DFT results

[DFT (PBE)] In2GaAlN4 in I-4, No. 82, Vac_{Al}×, 32-atom cell: theoretical E_gap (HOMO-LUMO) = 0.074 eV
[DFT-LDA] AlBN2 in Cm: theoretical min. direct gap = 2.721 eV
[DFT (PBEsol)] BaPbTi2O6 in I4mm, No. 107, Ti_{i}×, 30-atom cell: maximum host-atom displacement Δr_max = 0.506 Å
[PET-MAD-S 1.6 (machine-learned potential)] InBP2 in R3m, No. 160: V/N = 18 Å^3/atom
[DFT (PBE)] clausthalite (lead selenide): lattice constant a = 6.213 Å; vs measured: a = 6.127 Å (NaCl type, 300 K)
[HSE06 hybrid DFT] ordered Hf0.5Ti0.5S2 in P2/m, No. 10, 2D form, 3 layers: theoretical min. direct gap = 1.043 eV
[DFT (PBE)] WGeSi in Cmcm, No. 63: lattice constant a = 4.655 Å, length of lattice vector b = 8.075 Å, length of lattice vector c = 4.646 Å, theoretical density = 10.82 g/cm3, mean nearest-neighbour distance = 2.651 Å, min. internuclear distance = 2.651 Å
[DFT (PBE)] chalcopyrite copper gallium sulfide (110) surface in I-42d, No. 122, 7.6 Å film: E_vac − E_CBM = 4.0 eV
[rev-vdW-DF2] TiTe2 (titanium ditelluride) in R3m, No. 160, 2D form, 4 layers (remark: doubtful): electron work function = 5.4 eV; vs measured: TiTe2 (1T-CdI2 type, P-3m1): work function = 5.5 eV ((001) face, very-low-energy electron diffraction)
[DFT (PBEsol)] CaSbAsO6 in P312: formation energy = -1.9 eV per atom
[rev-vdW-DF2] MoSeTe in P-6m2, No. 187, Fe_{Mo} (next to 6 Se), 1 in 8 (remark: doubtful): total magnetization of the cell = 2.001 μ_B, largest local spin magnetic moment μ_spin = 1.784 μ_B
[SevenNet-0 (machine-learned potential)] ordered GaP0.875Sb0.125 in Cm, No. 8: formation energy = -0.4 eV per atom
[PBE+D3(BJ)] α-tin monoxide in P4/nmm, No. 129, Sb_{Sn}, 25% Sb: electronic DOS in a window of about ±0.4 eV centered on the Fermi energy = 0.204 states/eV per atom
[PBEsol+D3] SiO2 in P1: theoretical largest eigenvalue gap in the neighborhood of the Fermi level = 5.692 eV, theoretical E_gap (HOMO-LUMO) = 5.692 eV; vs measured: SiO2 (amorphous, fused silica): band gap = 9.0 eV (298 K)
[MACE-MPA-0 (machine-learned potential)] SrPbCuO3 in Imm2, No. 44 (remark: without LO-TO splitting): highest Γ-point phonon frequency = 470 cm^-1
[DFT (PBEsol)] zinc-blende InP in F-43m, neutral O interstitial, 32-atom cell, In-rich: defect formation enthalpy ΔHf = -1.3 eV
[DFT (PBE)] TiGeSi (110) surface in F222, No. 22, 8.5 Å film: mean nearest-neighbour distance = 2.546 Å, z_max − z_min of the slab's atomic positions = 7.601 Å, min. internuclear distance = 2.502 Å
[DFT (PBE)] MoFe2B4 in Immm, (001) surface, 6.3 Å film: mean nearest-neighbour distance = 1.952 Å, z_max − z_min of the slab's atomic positions = 4.598 Å, min. internuclear distance = 1.799 Å
[WC] K2Pb3P in R-3m: theoretical E_gap = 0.0 eV
[PBE0@PBE] Pb3SeTe2 (110) surface in I4/mmm, No. 139, 6.3 Å film: E_vac − E_CBM = 2.9 eV
[r2SCAN meta-GGA] TiSnGe4O12 in C2, No. 5: theoretical E_gap = 3.8 eV
[DFT (PBEsol)] IrCu5Al6 in Pmmm, Fe substituting for Cu (next to 8 Al, 5 Cu and 1 Ir), 1 in 10: ΔE_sub = -0.6 eV
[DFT (PBEsol)] KAgSb2S4 (100) surface in C2, No. 5, 10.2 Å film: surface energy = 0.1 J/m²
[DFT (PBE)] Fe2PtNi9 in P4/mmm, No. 123: formation energy = -0.1 eV per atom
[PW91] M'-type yttrium tantalate (010) surface, 16.3 Å film: theoretical E_gap = 4.0 eV; vs measured: YTaO4 (P2/c): optical gap = 5.1 eV (at an unstated temperature, from absorption and luminescence, on a powder)
[PET-MAD-S 1.6 (machine-learned potential)] rhombohedral antimony (0001) surface, 11.1 Å film: surface energy = 0.2 J/m²
[DFT (PBE)] B31 manganese phosphide (001) surface, 8.8 Å film: total magnetic moment per atom = 0.9 μ_B/atom
[DFT (PBEsol)] In5GaN6 in P31m: V/N = 15 Å^3/atom
[PET-OMat-S (machine-learned potential)] Ta3VNb2N6 in P31m, No. 157: transverse acoustic velocity vT in polycrystalline form = 3.978 km/s, elastic Debye temperature θD = 586.2 K
[DFT-LDA] NbTaTi2O8 in C2/m, No. 12: total magnetic moment per atom = 0.0 μ_B/atom
[DFT (PBE)] Na2MgPb in P63/mmc, neutral Pb interstitial, 32-atom cell: theoretical E_gap (HOMO-LUMO) = 0.000 eV
[DFT-LDA] LuIn3 (111) surface in Pm-3m, No. 221, 7.7 Å film: mean nearest-neighbour distance = 3.104 Å, z_max − z_min of the slab's atomic positions = 5.442 Å, min. internuclear distance = 3.071 Å